First-principles data

compound  space group  theory  volume [Å^3/atom]  experiment
hexagonal LiBC  P63/mmc  r2SCAN meta-GGA  7.6  -
tetragonal MnFe2Ga3  P4/mmm  r2SCAN meta-GGA  13.5  -
Zn3AlRhO6  R3m  r2SCAN meta-GGA  10.9  -
tetragonal AgIn2SbTe2  I-4m2  HSE06+D3  32.7  -
YZrNi2  Amm2  r2SCAN meta-GGA  18.1  -
Ba3NiO4  R3c  r2SCAN meta-GGA  18.5  -
Sc8RuAg2  C2/m  r2SCAN meta-GGA  21.6  -
rhombohedral Pb3As2  R-3m  r2SCAN meta-GGA  29.5  -
BaPdAs2  Cmcm  r2SCAN meta-GGA  23.6  -
moncheite (PtTe2)  -  vdW-DF3-opt2  25.0  volume = 24.43 Å³/atom (diffraction)
garnet-type Cd3Ga2Ge3O12  -  r2SCAN meta-GGA  11.4  -
orthorhombic BaPdSn  Pnma  r2SCAN meta-GGA  26.9  -
orthorhombic Y4NiAu3  Pmm2  r2SCAN meta-GGA  22.9  -
tetragonal CaCu2O4  I41/a  r²SCAN+rVV10  10.8  -
monoclinic Dy2O3  C2/m  r²SCAN0  13.5  Dy2O3 (Ia-3): volume = 15.01 Å³/atom (diffraction)
Sr3Sc4O9  R3  r2SCAN meta-GGA  13.7  -
tetragonal ordered ZnTe0.2Se0.8  I-4  r²SCAN+rVV10  23.5  -
tetragonal HfAg3  P4/nmm  r2SCAN meta-GGA  18.6  -
2H-TaSe2  P63/mmc  optB86b-vdW  22.2  volume = 21.58 Å³/atom (diffraction)
orthorhombic ordered Ba0.5Ca0.5Sn  Cmcm  r2SCAN meta-GGA  34.3  -
rhombohedral ordered Hg0.8Zn0.2Se  R3m  r²SCAN+rVV10  27.6  -
orthorhombic LiY6Ni2  Immm  r2SCAN meta-GGA  25.7  -
LuAsO4  I41/a  r2SCAN meta-GGA  11.2  LuAsO4 (I41/amd): volume = 12.53 Å³/atom (diffraction)
rhombohedral SrGeF6  R-3  r²SCAN+rVV10  14.1  -